Computed values

When monoclinic lanthanum orthotantalate (LaTaO₄) (No. 13) is calculated with PBEsol (remark: doubtful: it includes the strain energy of another functional's geometry), the ΔHf is -3.32 eV atom⁻¹. When Mo3WSi8 (Immm) is calculated with SevenNet-l3i5 (machine-learned potential), the wavenumber of the lowest-lying optical phonon at the Brillouin zone centre (negative if imaginary) is 101.2 cm^-1. Measurements on Mg0.5Zn0.5O (alloy) find a band gap of 4.5 eV (film, metastable solid solution). We ran LDA on the (112̄0) facet of trigonal MgZnO₂ (No. 156) (6.5-Å-thick slab) and found that its theoretical band gap is 2.13 eV. We ran PET-OMat-S (machine-learned potential) on the neutral aluminum vacancy (site 1 of 3) in trigonal GaAlN₂ (No. 156) (48-site supercell, all Δμ = 0 relative to the elemental phases) and found that its formation energy is 8.45 eV. We ran PBE+D3(BJ) on rhombohedral Ge₃Si₃N₈ (No. 166) (remark: doubtful: it includes the strain energy of another functional's geometry) and found that its ΔHf is -0.61 eV atom⁻¹. When the (0001) facet of rhombohedral rhodium sesquisulfide (Rh₂S₃) (No. 167) (7.9-Å-thick slab) is calculated with LAK, the electron affinity χ is 4.92 eV. When the (11-20) surface of CoNiSi4 (R-3m) (5.7 Å film) is calculated with PBE, the theoretical band gap is 0.00 eV. We ran PBEsol on cadmium at the antimony position in cubic Nb₆BiSb (No. 200) (1-in-4 replacement) and found that its substitution energy E_sub is 2.40 eV. When P substituting for Ge in GeSi7 (Pm) (1 in 4) is calculated with PBE, the substitution energy E_sub is 0.20 eV. Experiment gives Ni2MnIn (Fm-3m) an ordered moment of 3.7 μB (for Mn, 15 K, XMCD). We ran PBE on L21 Ni₂MnIn and found that its DOS within ~0.2 eV of EF is 0.691 states/eV per atom, its ⟨vF⟩ is 4.627 10⁵ m/s, its spin polarization near the Fermi level is -34.60 % and its largest on-site spin moment is 3.465 μ_B. We ran r2SCAN+rVV10 on gold at the palladium position in kotulskite (palladium monotelluride) (No. 194) (1-in-16 replacement) (remark: doubtful: it includes the strain energy of another functional's geometry) and found that its substitution energy E_sub is 0.93 eV. We ran MACE-MPA-0 (machine-learned potential) on monoclinic Rb₃Ge₃Br₂ClI₆ (No. 8) and found that its maximum zone-centre phonon frequency ω_max of the modelled cell is 273.4 cm^-1. When a neutral scandium interstitial in monoclinic YScTa₂O₈ (No. 3) (24-site supercell, all Δμ = 0 relative to the elemental phases) is calculated with LDA (remark: doubtful: it includes the strain energy of another functional's geometry), the formation energy is 1.71 eV. When silver at the nickel position (site 1 of 2) in orthorhombic CoNi₃Si₈ (No. 65) (1-in-6 replacement) is calculated with PBE, the unit-cell parameter a is 7.797 Å, the unit-cell parameter b is 10.91 Å, the c lattice constant is 3.890 Å, the mean distance between the dopant and its 8 nearest neighbours is 2.524 Å and the relative variation of the volume per atom is 4.627 %. When rhombohedral Au₂In₃Sn (No. 160) is calculated with PET-OMAD-S (machine-learned potential), the elastic constant C44 is 12.51 GPa, the Poisson's ratio (Voigt–Reuss–Hill average) is 0.415, the polycrystalline longitudinal sound velocity is 2.890 km s⁻¹, the polycrystalline transverse sound velocity is 1.100 km s⁻¹ and the ΘD (elastic) is 129.5 K. We ran PBE on monoclinic NbWCN (No. 8) and found that its DOS within ~0.2 eV of EF is 0.130 states/eV per atom. We ran r2SCAN on the neutral oxygen vacancy (site 2 of 4) in orthorhombic HfSn₂GeO₈ (No. 44) (supercell size: 36 atoms) and found that its average outward displacement of the defect's nearest neighbors is -0.053 Å and its largest host-atom relaxation distance is 0.363 Å. We ran PBE+D3(BJ) on an atomically thin sheet of monoclinic MoSeTe (No. 11) (3-layer) and found that its DOS within ~0.2 eV of EF is 0.345 states/eV per atom. We ran RPBE on rhombohedral BaTa₃O₆ (No. 160) and found that its DOS within ~0.4 eV of EF is 0.347 states/eV per atom. When Sb substituting for Ge (site 1 of 2) in SnGeTe2 (R3m) (1 in 8) is calculated with PBE, the theoretical electronic gap between occupied and empty levels is 0.000 eV. When monoclinic Nb₃AsP₂ (No. 8) is calculated with PBEsol, the mean interatomic distance between niobium and its 6 nearest neighbouring atoms is 2.551 Å. When MgTiO3 (R-3) is measured, the band gap is 3.7 eV (298 K). We ran LDA+U on geikielite (magnesium metatitanate) and found that its theoretical Eg^dir is 3.922 eV. When the (001) facet of cubic RhSn (No. 198) (10.2-Å-thick slab) is calculated with r2SCAN (remark: doubtful: it includes the strain energy of another functional's geometry), the surface energy γ is 1.05 J m⁻². When lead at the aluminum position in hexagonal TiNb₄AlC₂ (No. 187) (1-in-4 replacement) is calculated with LDA (remark: doubtful: the cells may differ in a second way, such as a distortion that only some of them made, so their differences needn't come from the stated change), the DOS within ~0.4 eV of EF is 0.703 states/eV per atom. We ran PBE on triclinic AlIn₃Ga₂As₆ (No. 1) and found that its atomic volume is 26.8 A^3/atom. We ran PBE on the (001) facet of orthorhombic zinc monoarsenide (11.5-Å-thick slab) and found that its electron affinity χ is 4.10 eV. When CdS (P63mc) is measured, the ionisation energy is 7.26 eV (photoemission). We ran HSE06@PBE on the (112̄0) facet of wurtzite cadmium(II) sulfide (8.4-Å-thick slab) and found that its ionisation energy is 6.80 eV. We ran MACE-MPA-0 (machine-learned potential) on monoclinic CuMgS₂ (No. 12) and found that its ΔHf is -0.69 eV atom⁻¹. We ran WC on the neutral germanium vacancy (site 1 of 2) in monoclinic BaSrRh₄Ge₄ (No. 12) (30-site supercell, all Δμ = 0 relative to the elemental phases) (remark: doubtful: it includes the strain energy of another functional's geometry) and found that its formation energy is 2.99 eV. When a neutral Ag vacancy in BaAgBi (P63/mmc) (24-atom cell) is calculated with r2SCAN+D3(BJ), the theoretical electronic gap between occupied and empty levels is 0.000 eV. When an atomically thin sheet of monoclinic CdMgCl₄ (No. 12) (3-layer) is calculated with PBE+D3(BJ) (remark: doubtful), the hole effective mass (harmonic mean over directions) is 1.786 m₀. We ran r2SCAN+SOC on the (101) facet of tetragonal PtPb₄ (No. 125) (6.7-Å-thick slab) and found that its electron work function is 3.89 eV.